DFT-r2SCAN predicts that hexagonal ZrMn$_6$Pb$_2$Sn$_2$P$_2$ (P6/mmm) has a cell volume per atom of 19.2 Å³ per atom. DFT-r2SCAN predicts that tetragonal Au$_4$SiO$_4$ (P4$_2$/nmc) has a cell volume per atom of 19.0 Å³ per atom. DFT-r2SCAN gives tetragonal NiBe$_2$Si (I4/mmm) a volumetric mass density of 4.46 g/cm3, an atomization energy per atom of 4.29 eV per atom and a DOS(E$_F$) of 0.238 per eV per atom. DFT-r2SCAN gives tetragonal LaGaAl$_3$ (I4mm) a bulk elastic modulus of 76 GPa. DFT-PBE gives monoclinic La$_2$Y$_2$N$_2$S$_3$ (C2/m) a heat of formation of -1.94 eV per atom. DFT-r2SCAN predicts that cubic TiV$_2$Sn (Fm$\bar{3}$m) has a computed min. direct gap of 1.03 eV. r2SCAN+rVV10 predicts that orthorhombic Ca$_2$RuO$_3$I (Cmcm) has a net spin moment of 0.00 μB/atom. r2SCAN+rVV10 gives monoclinic K$_2$SnBr$_6$ (P2$_1$) a net spin moment of 0.00 μB/atom. r2SCAN+rVV10 with independent particles and HSE06's gap predicts that monoclinic LiAg$_2$SbS$_3$ (Cc) (gap: HSE06, wavelength: 589, thickness: 500) has a high-frequency dielectric constant ε$_∞$ in the independent-particle approximation of 7.11. r2SCAN+U predicts that monoclinic Li$_2$FeO$_3$ (Cc) has a maximum local moment m$_{max}$ of 3.34 μ_B, a magnetization of 0.00 T and a lowest energy among non-FM spin configurations, referenced to FM of -14.4 meV per magnetic atom. DFT-PBE predicts that trigonal Mg$_2$Hf$_5$W$_5$Rh$_6$ (P$\bar{3}$m1) has a net spin moment of 0.00 μB/atom. DFT-r2SCAN gives orthorhombic Ra$_2$PbO$_4$ (Pnma) a volumetric mass density of 8.19 g/cm3, an energy above the convex hull of competing phases of 113 meV/atom and an atomization energy per atom of 4.45 eV per atom. DFT-r2SCAN gives Cr2UWO8 (P2) a cell volume per atom of 11.3 Å³ per atom. r2SCAN+rVV10 predicts that monoclinic Rb$_2$Ba$_3$Cu$_2$Sb$_2$S$_{10}$ (C2/m) has a volumetric mass density of 4.36 g/cm3, an energy above the convex hull of competing phases of -7 meV/atom and an atomization energy per atom of 4.04 eV per atom. a study of an altermagnet's splitting in HSE06 (with r2SCAN's k-mesh correction) gives La2CoO3F3 (C2/c) a mean altermagnetic spin-splitting energy calculated with the HSE06 hybrid functional of 0.023 eV. DFT-r2SCAN predicts that Fe5NiPt2 (P-4m2) has a heat of formation of -0.18 eV per atom. r2SCAN+U predicts that tetragonal RbNiO$_2$ (I$\bar{4}$2d) has a volumetric mass density of 4.56 g/cm3 and an energy above the convex hull of competing phases of 57 meV/atom. DFT-HSE06 predicts that tetragonal Na$_4$Ag$_3$Cl$_7$ (I4/mmm) has a computed min. direct gap of 4.54 eV. DFT-r2SCAN predicts that EuMg2Ge2 (P4/mmm) has a maximum local moment m$_{max}$ of 6.81 μ_B, a magnetization of 0.00 T, an absolute value of the spin polarization at E$_F$ of 0.0 % and a lowest energy among non-FM spin configurations, referenced to FM of -19 meV per magnetic atom. r2SCAN+rVV10 gives orthorhombic FeTiS$_2$I$_2$ (Imm2) a volumetric mass density of 4.58 g/cm3 and an atomization energy per atom of 4.02 eV per atom. DFT-r2SCAN gives monoclinic AlRuO$_4$ (P2$_1$/c) a net spin moment of 0.00 μB/atom. DFT-r2SCAN gives monoclinic NaLaNiRhO$_6$ (Cm) a cell volume per atom of 11.3 Å³ per atom. r2SCANh predicts that hexagonal Lu$_3$CuSiS$_7$ (P6$_3$) has a cell volume per atom of 19.4 Å³ per atom. r2SCAN+U predicts that Cu2FeVO4 (P2/m) has a volumetric mass density of 5.46 g/cm3 and an energy above the convex hull of competing phases of 26 meV/atom. DFT-PBE predicts that trigonal Mn$_2$Ge (P$\bar{3}$m1) has a net spin moment of 0.06 μB/atom. DFT-PBE predicts that HoMg (Pm-3m) has a G-modulus of 20 GPa and an elastic modulus of 51 GPa. r2SCAN+rVV10 predicts that monoclinic SnI$_4$ (P2/c) has a cell volume per atom of 40.1 Å³ per atom. Experiment gives SnI4 (Pa-3) a volume of 46.07 Å³/atom (diffraction). rev-vdW-DF2 gives orthorhombic CsSnF$_3$ (Cmcm) a heat of formation of -2.62 eV per atom. r2SCAN+rVV10 gives rhombohedral V$_9$O$_8$F$_2$ (R$\bar{3}$m) a heat of formation of -2.38 eV per atom. spin-polarised G0W0 from r2SCAN (with PBE+U's spin-orbit coupling added) gives MnAl$_2$O$_4$ spinel (Fd$\bar{3}$m) (start: r²SCAN) a G0W0 quasiparticle band gap including spin-orbit coupling (r2SCAN starting point) of 5.31 eV, a CBM exchange splitting Δ$_{ex}$ (G₀W₀/r²SCAN + SOC) of 0.00 eV and an onset of unoccupied d states measured from the conduction band bottom (G0W0+SOC, r2SCAN starting point) of 1.62 eV. DFT-r2SCAN predicts that orthorhombic Rb$_2$KTaSe$_4$ (Fddd) has a volumetric mass density of 3.72 g/cm3 and an atomization energy per atom of 3.84 eV per atom. DFT-PBE gives K2Re3As3 (P-6m2) a heat of formation of -0.25 eV per atom.